Computed values

When monoclinic NbOBr₂ (niobium oxide dibromide) (C2) is calculated with optB86b-vdW, the atomic volume is 23 Å3/atom.

We ran DFT-PBEsol on Sc2RuPd (Fm-3m) and found that its formation enthalpy is -0.8 eV atom⁻¹.

We ran PBEsol, at 300 K with vibrations on Zn7Al (Fm-3m) and found that its vibrationally corrected PBEsol equilibrium volume at 300 K is 14.83 Å3/atom.

We ran DFT (r2SCAN) on C14 Laves phase KPb₂ and found that its formation enthalpy is -0.3 eV atom⁻¹.

We ran r2SCAN+rVV10 on tetragonal ordered Rb₀.₅Na₀.₅Bi (P4/mmm) and found that its crystallographic density Dx is 6.94 g cm⁻³, its formation energy ΔEcp relative to the most competing phases is 55 meV per atom, its cohesive energy is 2.14 eV atom⁻¹ and its electronic DOS g(EF) is 0.34 per eV per atom.

When Sb2PoTe2 (P-3m1) is calculated with HSE06 with spin-orbit coupling, the bandgap calculated using HSE06 with SOC is 0.11 eV, the E_inv (HSE06, negative for inverted bands) is -0.11 eV and the HSE06 topologically non-trivial gap is 0.11 eV.

When Rb2H2TeSe (Pmc21) is calculated with DD-RSH-CAM with spin-orbit coupling, the calculated band gap Eg is 4.0 eV.

When rhombohedral LuHfC₂ (R3̄m) (compare: unasked) is calculated with BEEF-vdW, the E_f (BEEF-vdW) is -0.515 eV atom⁻¹ and the BEEF-vdW ensemble standard deviation of the formation energy is 0.177 eV atom⁻¹.

We ran r2SCAN+rVV10 on scheelite-type thallium perrhenate and found that its crystallographic density Dx is 7.18 g cm⁻³, its formation energy ΔEcp relative to the most competing phases is -154 meV per atom and its cohesive energy is 5.28 eV atom⁻¹. Measurements on TlReO4 (phase not stated) find a density of 6.89 g/cm³.

We ran r2SCAN+rVV10 on BiF4 (Cmcm) and found that its formation enthalpy is -2.1 eV atom⁻¹.

When BaNbTe3 (P63/mmc) is calculated with vdW-DF3-opt2, the atomic volume is 32 Å3/atom.

When ScAlO3 (R3c) is calculated with DD-r2SCANH, the calculated band gap Eg is 7.9 eV.

We ran DFT (r2SCAN) on trigonal PrMg₂P₂ (P3̄m1) and found that its highest Γ-point phonon frequency without LO–TO splitting is 336 cm⁻¹, its frequency of the lowest-lying optical mode is 153 cm⁻¹ and its RMS phonon frequency is 235 cm⁻¹.

When trigonal LaBiI₂F (P3̄m1) is calculated with DFT (r2SCAN), the atomic volume is 34 Å3/atom.

When orthorhombic BaSiN₂ (Cmce) is calculated with hybrid DFT (HSE06), the calculated direct gap Eg^dir is 4.28 eV. Measurements on BaSiN2 (Cmce) find an optical gap of 4.1 eV (roughly, at an unstated temperature).

We ran DFT-PBEsol on Pd2TiTe2 (P-3m1) and found that its crystallographic density Dx is 7.56 g cm⁻³ and its electronic DOS g(EF) is 0.44 per eV per atom.